Calculations on hexagonal titanium molybdenum nitride (TiMoN$_{2}$) (space group P$\bar{6}$m2) with optB88-vdW yield a density of states within about 0.2 eV of the Fermi level of 0.456 states/eV per atom and a mean Fermi velocity of 4.016 10⁵ m/s.
Calculations on trigonal copper chloride (CuCl$_{2}$) (space group P$\bar{3}$m1) with r2SCAN+D3(BJ) yield a density of states within about 0.2 eV of the Fermi level of 1.194 states/eV per atom, a mean Fermi velocity of 1.235 10⁵ m/s, a spin polarisation near the Fermi level of -100 %, a largest spin moment on one atom of 0.561 μB and an energy relative to the P4/mmm structure of -233.0 meV/atom. When CuCl2 (monoclinic layered, C2/m) is measured, the ordered moment is 0.5 μB (for Cu, 2 K, neutron powder diffraction).
Calculations on rhombohedral In$_{2}$B$_{3}$N$_{3}$As$_{2}$ (space group R3m) (at 6 GPa) with r²SCAN (remark: doubtful) yield a density of states within about 0.2 eV of the Fermi level of 0.141 states/eV per atom.
With GGA-PBEsol, we obtain for rhombohedral TaMoCSi (space group R3m) a density of states within about 0.2 eV of the Fermi level of 0.784 states/eV per atom and a mean Fermi velocity of 3.853 10⁵ m/s.
With GGA-PBE, we obtain for hcp Al (space group P6$_{3}$/mmc) a density of states within about 0.2 eV of the Fermi level of 0.430 states/eV per atom.
Calculations on hexagonal Nb$_{3}$GeS$_{4}$O (space group P$\bar{6}$m2) with LAK yield a density of states within about 0.2 eV of the Fermi level of 0.321 states/eV per atom.
With MS2, we obtain for trigonal Ag-Cu-Al compound AgCuAl (space group P3m1) (at 9 GPa) a density of states within about 0.2 eV of the Fermi level of 0.290 states/eV per atom and a mean Fermi velocity of 9.258 10⁵ m/s.
With GGA-PBEsol, we obtain for tetragonal Cr-Tl compound Cr$_{2}$Tl (space group I4/mmm) (-1.5% biaxial strain in the (001) plane) a density of states within about 0.2 eV of the Fermi level of 0.920 states/eV per atom, a mean Fermi velocity of 2.954 10⁵ m/s, an energy relative to the unstrained cell of 2.985 meV/atom and a mean in-plane stress, positive in tension of -2.236 GPa.
With GGA-PBEsol, we obtain for PdAs2 (space group I4/mmm) a density of states within about 0.2 eV of the Fermi level of 0.411 states/eV per atom and a mean Fermi velocity of 7.919 10⁵ m/s.
Calculations on rock-salt HfN (space group Fm$\bar{3}$m) with BLYP yield a density of states within about 0.2 eV of the Fermi level of 0.330 states/eV per atom and a mean Fermi velocity of 10.21 10⁵ m/s.
Calculations on tetragonal Rh-Pt compound RhPt (space group P4/mmm) with MS2 yield a density of states within about 0.2 eV of the Fermi level of 1.589 states/eV per atom.
With TPSS, we obtain for In4N3As (space group Pmm2) (at 10 GPa) a density of states within about 0.2 eV of the Fermi level of 0.102 states/eV per atom.
With GGA-PBE, we obtain for Mn2Fe2PdNi3 (space group Pmmm) (-1.5% uniaxial strain along [010]) a density of states within about 0.2 eV of the Fermi level of 1.087 states/eV per atom, a spin polarisation near the Fermi level of -48.38 %, a largest spin moment on one atom of 3.363 μB, an energy relative to the unstrained cell of 0.841 meV/atom and a uniaxial stress, positive in tension of -1.295 GPa.
With GGA-PBE, we obtain for orthorhombic Au-Cu-Sn compound AuCuSn$_{8}$ (space group C222) (+2% uniaxial strain along [100], other dimensions held) (remark: doubtful) a density of states within about 0.2 eV of the Fermi level of 0.462 states/eV per atom.
With GGA-PBE, we obtain for zinc-blende MnN (space group F$\bar{4}$3m) (+1% biaxial strain in the (110) plane) (remark: doubtful) a density of states within about 0.2 eV of the Fermi level of 0.540 states/eV per atom.
Calculations on Pt3Se2Te4 (space group C2/m) (C2/m order with 44% unlike pairs) with optB88-vdW yield a density of states within about 0.2 eV of the Fermi level of 0.338 states/eV per atom.
With rev-vdW-DF2, we obtain for HfMoSeTe3 (space group P3m1) (+1% biaxial strain in the (0001) plane) a density of states within about 0.2 eV of the Fermi level of 0.261 states/eV per atom, an energy relative to the unstrained cell of 1.485 meV/atom and a mean in-plane stress, positive in tension of 1.099 GPa.
With GGA-PBEsol, we obtain for hexagonal SiGe (space group P6$_{3}$/mmc) a density of states within about 0.2 eV of the Fermi level of 0.364 states/eV per atom, a mean Fermi velocity of 11.19 10⁵ m/s, a shear modulus (Hill average) of 27.72 GPa, a Young's modulus (Hill average) of 74.75 GPa and an energy relative to the P3m1 structure of 242.9 meV/atom.
With r²SCAN, we obtain for Hf6CN3 (space group Pm) a density of states within about 0.2 eV of the Fermi level of 0.375 states/eV per atom.
Calculations on cubic Ag-Co compound AgCo$_{3}$ (space group Pm$\bar{3}$m) with GGA-PBEsol yield a density of states within about 0.2 eV of the Fermi level of 1.191 states/eV per atom, a mean Fermi velocity of 2.892 10⁵ m/s, a spin polarisation near the Fermi level of -75.91 % and a largest spin moment on one atom of 1.779 μB.
Calculations on cubic Fe-Co compound Fe$_{7}$Co (space group Im$\bar{3}$m) (+1.2% biaxial strain in the (001) plane) with GGA-PBEsol yield a density of states within about 0.2 eV of the Fermi level of 0.835 states/eV per atom, a spin polarisation near the Fermi level of 28.46 %, a largest spin moment on one atom of 2.375 μB and a mean in-plane stress, positive in tension of 3.831 GPa.
Calculations on rhombohedral Hf$_{2}$Zr$_{2}$CN$_{2}$ (space group R3m) with GGA-PBE yield a density of states within about 0.2 eV of the Fermi level of 0.411 states/eV per atom.
With PBE+D3(BJ), we obtain for WNbP2Cl2 (space group P-6m2) (remark: doubtful: the k-mesh, or the interpolation on it, may be too coarse) a density of states within about 0.2 eV of the Fermi level of 0.540 states/eV per atom.
With r²SCAN, we obtain for orthorhombic Cu-Ni-Ag-Sn compound CuNi$_{3}$Ag$_{2}$Sn$_{2}$ (space group Pmm2) a density of states within about 0.2 eV of the Fermi level of 0.508 states/eV per atom.